DFT results

With DFT-LDA, we obtain for rock-salt ZnO [Fm-3m] (+0.75% uniaxial strain along [001]) a calculated minimum direct band gap of 2.214 eV. Experimentally, unstrained ZnO (wurtzite, P63mc) has a band gap of 3.37 eV (bulk).
Calculations on Sr3YO (strontium yttrium oxide) [Pm-3m] with r2SCAN meta-GGA yield a density of states within about 0.2 eV of the Fermi energy of 1.159 states/eV per atom.
With r2SCAN+D3(BJ), we obtain for Ti2Sn3S7Se3 [P3m1] (+1.5% uniaxial strain along [11-20]) a lowest zone-center optical phonon frequency (negative if imaginary) of 14.86 cm^-1.
With HSE06 hybrid DFT, we obtain for CsRb2LuI6 [R3] a calculated minimum direct band gap of 4.978 eV.
Calculations on Ta4Re [R-3m] with MACE-MPA-0 (machine-learned potential) yield a C44 of 95.06 GPa, a Poisson's ratio ν_H in the Hill approximation of 0.360, a longitudinal sound speed in the polycrystalline material of 4.764 km/s, a v_t (polycrystal) of 2.231 km/s and an elastic-constant Debye temperature T_D of 289.0 K.
Calculations on the Ag-Cu compound Ag3Cu [P4/mmm] with r2SCAN meta-GGA yield a density of states within about 0.2 eV of the Fermi energy of 0.268 states/eV per atom, a G_VRH of 32.98 GPa, a VRH Young's modulus of 90.20 GPa, a C11 of 167.8 GPa, a C12 of 71.86 GPa and a C13 of 103.2 GPa.
With PET-OMat-S (machine-learned potential), we obtain for BeAg2SnS4 [I-42m] a lowest zone-center optical phonon frequency (negative if imaginary) of 54.75 cm^-1, a κ_l,avg (300 K) of 1.207 W/mK, a lattice thermal conductivity κ_⊥ (normal to c) at 300 K of 1.355 W/mK, a c-axis κ_lat at 300 K of 0.910 W/mK and a Tr(κ_L)/3 at 300 K with zero isotopic mass variance of 1.217 W/mK.
Calculations on Au2CdSiTe4 [I-42m] with r2SCAN meta-GGA yield a mass density of 7.024 g/cm³, a mean NN distance of 2.642 Å, a cell length a of 6.327 Å, a lattice constant c of 12.34 Å and an average distance from the Au site to its 4 nearest neighbors of 2.724 Å.
With MACE-MPA-0+D3(BJ) (machine-learned potential), we obtain for Cs2AcLaTeS3 [Pm] a bulk modulus K of 33 GPa.
With PBEsol on HSE06 bands + SOC, we obtain for MgZnO2 (magnesium zinc oxide) [P-6m2] a one-third of the trace of the electron mobility tensor at 300 K of 227.2 cm²/Vs, a basal-plane electron mobility at 300 K of 238.4 cm²/Vs, a c-axis component of the electron mobility tensor at 300 K of 204.9 cm²/Vs, an average electron mobility in the strained plane at 300 K of 221.7 cm²/Vs and an electron mobility μ_⊥ (perpendicular to the strained plane, T = 300 K) of 238.4 cm²/Vs.
With HSE06+D3(BJ), we obtain for Sn3STe3Se2 [P1] a density of states within about 0.2 eV of the Fermi energy of 0.340 states/eV per atom.
With Hartree-Fock, we obtain for In3P2Sb [Cm] a mean atomic volume of 29.7 Å³/atom.
With DFT-LDA, we obtain for Sr3AlO [Pm-3m] a bulk modulus K of 48 GPa.
With mBEEF, we obtain for Hf3MoSi2 (hafnium molybdenum silicide) [Cmmm] (remark: doubtful: it includes the strain energy of another functional's geometry) an E_f of -0.44 eV/atom.
Calculations on the Hf-Mo-W-Co compound Hf6MoWCo4 [I4/mmm] with HSE06 hybrid DFT yield a calculated bandgap energy of 0.00 eV.
With r2SCAN+SOC, we obtain for ScMoC2 [P63/mmc] a mean atomic volume of 11.1 Å³/atom.
Calculations on CsAuF5 (cesium gold fluoride) [C2/m] with r2SCAN meta-GGA yield a bulk modulus K of 21 GPa.
Calculations on niobium gallium carbide MAX phase (+1.2% biaxial strain in the (11-20) plane) with r2SCAN meta-GGA (remark: without LO-TO splitting) yield a highest optical phonon frequency at Γ of 635 cm^-1.
Calculations on the Ba-Ca-Ag-Sn compound BaCaAg2Sn2 [Imm2] with r2SCAN+SOC yield an E_f of -0.56 eV/atom.
With rSCAN, we obtain for Ga4B2As3Sb3 [P3m1] (+1.5% biaxial strain in the (0001) plane, other dimensions held) a strain-induced change in total energy of 4.994 meV atom⁻¹ and an average in-plane normal stress (+ tensile, − compressive) of 2.252 GPa.
Calculations on BCl [P42/nmc] with HSE06+D3 yield a cell length a of 8.287 Å, a lattice constant c of 5.570 Å, a mass density of 1.607 g/cm³, a mean NN distance of 1.698 Å, a shortest B–neighbor distance in the first coordination shell of 1.682 Å and a first-shell B bond distance (max.) of 1.714 Å. In experiments on BCl (P42/nmc), a = 8.09, c = 5.45 Å (single crystal, single-crystal X-ray diffraction) and the density is 1.724 g/cm³ (single crystal, X-ray density, single-crystal X-ray diffraction).
Calculations on MgCdSi2P4 [I-4] with r2SCAN+rVV10 yield an electron effective mass m* of 0.39 m0.
With GGA-PBEsol, we obtain for the Zr-Pt-In compound ZrPtIn [F-43m] an E_f of -0.73 eV/atom.
With r2SCAN meta-GGA, we obtain for V2WSi6 (vanadium tungsten silicide) [C222] a cell length a of 4.577 Å, a cell parameter along the b axis of 7.901 Å, a lattice constant c of 6.375 Å, a mass density of 6.544 g/cm³ and a mean NN distance of 2.477 Å.
Calculations on Al6PAs5 [C222] (-1.5% biaxial strain in the (001) plane) with r2SCAN meta-GGA yield a lowest zone-center optical phonon frequency (negative if imaginary) of 99.02 cm^-1, a κ_l,avg (300 K) of 57.49 W/mK and a Tr(κ_L)/3 at 300 K with zero isotopic mass variance of 57.49 W/mK.
With HSEsol, we obtain for Bi2Te3-type In2Te3 [R-3m] (+1.2% uniaxial strain along [0001]) a calculated bandgap energy of 0.00 eV. As measured, unstrained In2Te3 (F-43m) has a band gap of 1.0 eV (298 K).
With optB88-vdW, we obtain for the Ti-Au-Zn compound Ti4AuZn [P4/mmm] (remark: doubtful: it includes the strain energy of another functional's geometry) an E_f of -0.27 eV/atom.
Calculations on Ti4InC2As [P-6m2] with GGA-PBEsol yield an E_f of -0.87 eV/atom.
With SevenNet-0 (machine-learned potential), we obtain for In2GaAl2N5 (indium gallium aluminum nitride) [R3m] (remark: without LO-TO splitting) a highest optical phonon frequency at Γ of 735 cm^-1.
Calculations on TiO2 (titanium(IV) oxide) [Pna2_1] (-2% uniaxial strain along [010]) with LDA+U yield a calculated minimum direct band gap of 3.650 eV. As measured, unstrained TiO2 (anatase, I41/amd) has a smallest direct gap of 3.98 eV (experiment quoted from earlier work).
With HISS, we obtain for Fe3CoB2 (iron cobalt boride) [Fmm2] a net spin moment of 1.72 μB per atom.
Calculations on VAu [P4/nmm] with v2-sregTM yield a density of states within about 0.2 eV of the Fermi energy of 0.809 states/eV per atom, an avg. Fermi velocity v_F of 3.105 10⁵ m/s, a spin polarization around the Fermi energy of 9.73 % and a largest local magnetic moment (spin contribution) of 0.645 Bohr magnetons.